PET-MAD-S 1.6 (machine-learned potential) predicts that CaTi2O5 in Pmmn has an atomic volume of 12.6 Å³ per atom.

revTPSS gives CaSnPbCl6 in P312 (+2.4% biaxial strain in (0001), no Poisson relaxation) a CBM effective mass of 0.69 m0.

PET-OMat-S (machine-learned potential) predicts that PtCo3Sn2Si2 in Pm (remark: without LO-TO splitting) has a top zone-centre optical mode of 384 1/cm.

HSE06@PBE predicts that Al4PAs2Sb in Pm has a calculated lowest direct bandgap of 1.613 eV.

PET-MAD-S 1.6 (machine-learned potential) predicts that W2Mo in P-3m1 (+1.5% biaxial strain in (0001), no Poisson relaxation) has an E(ε) − E(0) of 11.13 meV atom⁻¹ and a direction-averaged in-plane stress σip (positive for tension) of 7.294 GPa.

optB88-vdW gives SnGeSi in Cm (+2.4% biaxial strain in (100), no Poisson relaxation) a calculated bandgap energy of 0.00 eV.

PET-OMat-S (machine-learned potential) gives Li2InPb in Fm-3m an atomic volume of 21.0 Å³ per atom.

MACE-MPA-0 (machine-learned potential) predicts that FeCoPd2 in Fm-3m has an atomic volume of 14.1 Å³ per atom.

WC predicts that wurtzite ZnSe in P6_3mc (+3% (0001) biaxial strain) has a hole eff. mass (directional harmonic avg.) of 0.182 m0. Experimentally, unstrained ZnSe (zincblende, F-43m) has a hole mass of 0.6 m_e.

r²SCAN predicts that TiVO4 in P2_1/c has an electronic density of states near the Fermi level (within about 0.4 eV) of 0.222 states/eV per atom, a spin polarization P close to the Fermi level of 99.79 % and a maximum site-projected spin moment of 1.000 Bohr magnetons.

SevenNet-l3i5+D3(BJ) (machine-learned potential) gives NaSi in C2/c (+0.8% (001) biaxial strain) an E(ε) − E(0) of 0.335 meV atom⁻¹ and a direction-averaged in-plane stress σip (positive for tension) of 0.302 GPa.

GGA-PBE gives Mg3B2S6 in Pnnm a heat of formation of -0.93 eV/atom.

GGA-PBEsol gives rock-salt InN in Fm-3m (-0.75% (001) biaxial strain) (remark: doubtful: the gap is so narrow that the bands may be crossed or inverted) a calculated lowest direct bandgap of 0.950 eV. In experiments on unstrained InN (P63mc), the band gap is 0.7 eV (300 K, direct).

GGA-PBEsol predicts that Ni4GeSi3 in R3 (-0.5% biaxial strain in the (0001) plane) has a lattice strain perpendicular to the (0001) planes of 0.550 %.

HSE06@PBE predicts that PbZrO3 in Amm2 (-3% (001) biaxial strain) has a calculated lowest direct bandgap of 4.072 eV.

GGA-PBE predicts that Mg3ZnO4 in Cmmm (+1.5% strain along the [100] axis, no transverse cell relaxation) has an E(ε) − E(0) of 1.813 meV atom⁻¹ and a uniaxial tensile stress (negative in compression) of 4.286 GPa.

GGA-PBEsol predicts that LuNi2B2C in I4/mmm has an atomic volume of 10.3 Å³ per atom.

GFN1-xTB (tight binding) predicts that SiSn in C2/c (+1% biaxial strain in (001), no Poisson relaxation) has an E(ε) − E(0) of 2.635 meV atom⁻¹ and a direction-averaged in-plane stress σip (positive for tension) of 1.544 GPa.

GGA-PBE gives YbTe in Fm-3m (remark: doubtful; without LO-TO splitting) a top zone-centre optical mode of 102 1/cm. Measurements on it find a zone-centre TO phonon of 98 cm⁻¹ (IR).

PET-OMat-S (machine-learned potential) gives Ni8SiGe3 in P-6m2 (at 4 GPa) an atomic volume of 11.4 Å³ per atom.

PET-MAD-S 1.6 (machine-learned potential) predicts that A15 Mo3Ga in Pm-3n has an atomic volume of 15.1 Å³ per atom. In the lab, it shows a volume of 15.05 Å³/atom (2 K, diffraction).

PBE+D3 gives Al4Te2SeS in P3m1 a calculated bandgap energy of 0.90 eV.

r2SCAN+rVV10 gives WMoS2Se2 in Cm (-0.75% biaxial strain in the (100) plane) a CBM effective mass of 0.60 m0.

GGA-PBEsol predicts that TaVMoO8 in Cm (at 2.5 gigapascals) has a hole eff. mass (directional harmonic avg.) of 2.204 m0.

TPSS gives AuAgAl in R3m an electronic density of states near the Fermi level (within about 0.2 eV) of 0.279 states/eV per atom.

rigid-ion Morse (force field) gives Si2GeO6 in C222 (+3% (100) biaxial strain) an atomic volume of 15.3 Å³ per atom.

PBE+D3(BJ) gives I-AuBr in I4_1/amd (remark: doubtful) a CBM effective mass of 0.30 m0.

PBE+D3(BJ) predicts that WPCl in P-6m2 has an electronic density of states near the Fermi level (within about 0.2 eV) of 0.652 states/eV per atom.

HSE06@PBE predicts that SnZnO2 in P4mm (at 2 gigapascals) has a calculated lowest direct bandgap of 2.164 eV.

PBE+U predicts that KMnSi2O6 in C2/c has a heat of formation of -2.75 eV/atom.

GGA-PBE gives Au4N3Br2Cl in C2 (-3% [100] uniaxial strain) an electronic density of states near the Fermi level (within about 0.2 eV) of 0.256 states/eV per atom, an E(ε) − E(0) of 2.716 meV atom⁻¹ and a uniaxial tensile stress (negative in compression) of -1.350 GPa.

Tersoff (force field) gives SiGe in I-4m2 (-2.4% (001) biaxial strain) an atomic volume of 20.7 Å³ per atom.